How well do first-principles methods describe C16H8Br2F4N2 (P-1)?

### Volume
| source | value | notes |
|---|---|---|
| r²SCAN+rVV10 | 11.85 Å³/atom | calculated |
| expt. | 12.34 Å³/atom | 100 K, diffraction |